First-principles data

Y5W2O12 (C2/m) by r²SCAN => B0 173 GPa
YRhSn (P-62m) by r²SCAN => B0 116 GPa
NaAg2SbO4 (P4122) by r²SCAN => B0 81 GPa
MgHfBi (I4/mmm) by r²SCAN => B0 66 GPa
ThMgIn2 (P4/mmm) by r²SCAN => B0 66 GPa
Sc2GeTe (R-3m) by r²SCAN+rVV10 => B0 74 GPa
iron cobaltite (Imma) by r²SCAN+U => B0 186 GPa
In24RhAs7Se24 (Cm) by r²SCAN+rVV10 => B0 34 GPa
Zr2Ni3Ge4 (Cmce) by r²SCAN => B0 160 GPa
Ta5Te2 (I4/mmm) by r²SCAN+rVV10 => B0 75 GPa
Ag8In7WTe8Se8 (C2) by r²SCAN+rVV10 => B0 47 GPa
Cu3VSe4 (P-43m) by r²SCAN+rVV10 => B0 43 GPa
HfVTc (Imma) by r²SCAN => B0 204 GPa
BiAuCl6 (P-1) by r²SCAN+rVV10 => B0 19 GPa
MgCdSn2P4 (I-4) by r²SCAN+rVV10 => B0 66 GPa
Sr2PdGa (Amm2) by r²SCAN+rVV10 => B0 36 GPa
scheelite-type sodium perrhenate by r²SCAN+rVV10 => B0 38 GPa
α-sodium metavanadate by r²SCAN => B0 37 GPa
rock-salt lutetium bismuthide (Fm-3m) by r²SCAN+rVV10 => B0 63 GPa
La2PS (R-3m) by r²SCAN+rVV10 => B0 82 GPa
Lu4Hf3O12 (P-1) by r²SCAN+rVV10 => B0 190 GPa
trirutile-type magnesium tantalate by r²SCAN => B0 195 GPa [expt.: bulk modulus = 205.8 GPa (powder, high-pressure synchrotron X-ray diffraction)]
Co9Ge4B2 (I-42m) by r²SCAN => B0 207 GPa
BaCu2Ga2 (C2/c) by r²SCAN => B0 62 GPa
Sr24ZnIr7O48 (P-1) by r²SCAN => B0 100 GPa
NaPd3B (Pm-3m) by r²SCAN => B0 130 GPa
ZrIr (Cmcm) by r²SCAN => B0 200 GPa
Ba2NiOsO6 (P-3m1) by r²SCAN => B0 130 GPa
Li2Si3O7 (Pbcm) by r²SCAN+rVV10 => B0 78 GPa
sillenite-type Bi12GaO20 by r²SCAN => B0 60 GPa
Sr(NO3)2 (Pa-3) by r²SCAN => B0 37 GPa [expt.: bulk modulus = 33.66 GPa (293 K, from ultrasonic elastic constants)]
Y4In2O (P21/m) by r²SCAN+rVV10 => B0 60 GPa